DFT results

tetradymite-type Sb<sub>2</sub>SeTe<sub>2</sub>, (0001)-plane biaxial strain: +2%
functional: r²SCAN+rVV10
volume: 31.6 Å³/atom
expt.: unstrained Sb2SeTe2 (R-3m): volume 30.32 Å³/atom (302 K, diffraction)

AlNbO4 (Cmmm), -1% biaxial strain in the (001) plane
functional: PET-OMat-S (machine-learned potential)
volume: 10.6 Å³/atom

baddeleyite-type TaNO, [100] axis strained uniaxially by +1%
functional: DFT (PBE)
volume: 10.9 Å³/atom
expt.: unstrained TaNO (P21/c): volume 10.66 Å³/atom (diffraction)

SnGeSe2 (R-3m), +1.2% uniaxial strain along [11-20]
functional: DFT (PBEsol)
volume: 24.0 Å³/atom

YbYH2O4 (Pm)
functional: MACE-MPA-0 (machine-learned potential)
volume: 11.2 Å³/atom

NbW<sub>2</sub>C<sub>2</sub>N (P3m1, trigonal)
functional: PET-OMat-S (machine-learned potential)
volume: 10.8 Å³/atom

Al<sub>2</sub>W<sub>3</sub> (C2/m, monoclinic)
functional: PET-OMat-S (machine-learned potential)
volume: 15.7 Å³/atom

PbFe<sub>2</sub>HfO<sub>6</sub> (R32, rhombohedral)
functional: r2SCAN meta-GGA
volume: 11.7 Å³/atom

NaTl (P4/mmm, tetragonal), atomic ordering with P4/mmm symmetry
functional: DFT (PBE)
volume: 30.2 Å³/atom
expt.: NaTl (Fd-3m): volume 25.97 Å³/atom (diffraction)

ZrSiO4 (Pmma)
functional: MACE-MPA-0 (machine-learned potential)
volume: 23.7 Å³/atom
expt.: ZrSiO4 (I41/amd): volume 10.90 Å³/atom (diffraction)

Li<sub>3</sub>YV<sub>4</sub>O<sub>12</sub> (P1, triclinic)
functional: PBE+U
volume: 10.0 Å³/atom

ordered Mg<sub>0.25</sub>Cd<sub>0.25</sub>Zn<sub>0.5</sub>O (P4/mmm, tetragonal)
functional: PBE+D3
volume: 10.8 Å³/atom

ordered Hf<sub>0.125</sub>Zr<sub>0.875</sub>N (I4/mmm, tetragonal), [100] axis strained uniaxially by -1%
functional: DFT (PBE)
volume: 12.0 Å³/atom

B2 RuAl
functional: r2SCAN meta-GGA
volume: 13.3 Å³/atom
expt.: volume 13.39 Å³/atom (diffraction)

CoNiSi<sub>2</sub> (P2<sub>1</sub>, monoclinic)
functional: MACE-MPA-0 (machine-learned potential)
volume: 10.9 Å³/atom

rhombohedral graphite (C) (R-3m, rhombohedral), initial symmetry R-3m, configuration 2
functional: rev-vdW-DF2
volume: 8.7 Å³/atom
expt.: volume 8.74 Å³/atom (diffraction)

TiSnS3Se (P3m1)
functional: PBE+D3(BJ)
volume: 21.4 Å³/atom

ordered In<sub>0.6</sub>Ga<sub>0.4</sub>P<sub>0.6</sub>As<sub>0.4</sub> (R3m, rhombohedral)
functional: DFT (PBEsol)
volume: 24.3 Å³/atom

ordered Zr<sub>0.5</sub>Ti<sub>0.5</sub>O<sub>2</sub> (Cmmm, orthorhombic), (100)-plane biaxial strain: +1.6%
functional: rigid-ion Morse (force field)
volume: 11.9 Å³/atom

alpha-Ga2O3 (R-3c)
functional: DFT (PBEsol)
volume: 9.7 Å³/atom
expt.: Ga2O3 (C2/m): volume 10.44 Å³/atom (273 K, diffraction)

MgZnSiO4 (C2/m)
functional: DFT (PBE)
volume: 10.9 Å³/atom

fluorite-type SnO2 (Fm-3m)
functional: DFT (PBE)
volume: 11.7 Å³/atom
expt.: SnO2 (P42/mnm): volume 11.91 Å³/atom (diffraction)

LiInO<sub>2</sub> (P6<sub>3</sub>/mmc, hexagonal), at a pressure of 4 GPa
functional: MACE-MPA-0 (machine-learned potential)
volume: 13.5 Å³/atom

SnGe (R-3m), +2% biaxial strain in the (0001) plane
functional: r2SCAN meta-GGA
volume: 30.0 Å³/atom